DFT results

- monoclinic Ga2PAs in Cm, ε_[001] = +0.8%, uniaxial: MACE-MPA-0 (machine-learned potential) volume 22 Å³/atom
- rhombohedral Sn2Nb3Ta3 in R32: MACE-MPA-0 (machine-learned potential) volume 19 Å³/atom
- rhombohedral BiSnSbS4 in R3m: r2SCAN+rVV10 volume 25 Å³/atom
- tetragonal AlScN2 in P4/mmm: PET-MAD-S 1.6+D3(BJ) (machine-learned potential) volume 10 Å³/atom
- trigonal In3PAs2 in P3m1: DFT-LDA volume 27 Å³/atom
- rhombohedral Zn4MgO5 in R3m: MACE-MPA-0 (machine-learned potential) volume 12 Å³/atom
- trigonal Cu5Mo2Ti3 in P3m1: PET-OMat-S (machine-learned potential) volume 14 Å³/atom
- tetragonal GaHF2 in P4/mmm: MS2 volume 13 Å³/atom
- polar orthorhombic ZrO2, +1% isotropic strain within the (100) plane: DFT (PBEsol) volume 11 Å³/atom; vs experiment: unstrained ZrO2 (Pca21): volume = 11.28 Å³/atom (diffraction)
- cubic Ti in Fm-3m: WC volume 17 Å³/atom; vs experiment: Ti (P63/mmc): volume = 17.66 Å³/atom (diffraction)
- double perovskite WMgBa2O6: DFT (PBEsol) volume 13 Å³/atom; vs experiment: volume = 13.32 Å³/atom (diffraction)
- stannite Cu2ZnGeSe4 in I-42m, +3% biaxial strain in the (001) plane: PBE+D3(BJ) volume 22 Å³/atom; vs experiment: unstrained Cu2ZnGeSe4 (I-42m): volume = 21.73 Å³/atom (diffraction)
- Ti3MoCo8 in R3m: SevenNet-l3i5 (machine-learned potential) volume 12 Å³/atom
- trigonal Ga4TeSeS2 in P3m1, +0.8% isotropic strain within the (0001) plane: PET-MAD-S 1.6+D3(BJ) (machine-learned potential) volume 24 Å³/atom
- rhombohedral AlGaIn2Sb4 in R3m: PET-OMat-S (machine-learned potential) volume 33 Å³/atom
- ScAsSe2Te in R3m: optB88-vdW volume 26 Å³/atom
- rhombohedral ZrGeSi4N8 in R3m, -1% isotropic strain within the (11-20) plane: SevenNet-l3i5+D3(BJ) (machine-learned potential) volume 9 Å³/atom
- orthorhombic Cu2CsCl3 in Cmcm: SevenNet-l3i5 (machine-learned potential) volume 27 Å³/atom; vs experiment: volume = 26.35 Å³/atom (diffraction)
- willemite-II Si3N4 in I-43d, +1.5% uniaxial strain along [001]: PET-OMAD-S (machine-learned potential) volume 10 Å³/atom; vs experiment: unstrained Si3N4 (P63/m): volume = 10.39 Å³/atom (200 K, diffraction)
- monoclinic GaInPSb in Cm, ε_[001] = -1.6%, uniaxial: PET-OMat-S (machine-learned potential) volume 28 Å³/atom
- tetragonal Zn2SSe in P-4m2: DFT (r2SCAN) volume 21 Å³/atom
- tetragonal TaZrCa2O6 in P4/mmm: SevenNet-0 (machine-learned potential) volume 14 Å³/atom
- monoclinic SnHfO4 in P2_1/m: DFT (PBE) volume 12 Å³/atom
- InGa2AlO6 in R3: SevenNet-0 (machine-learned potential) volume 10 Å³/atom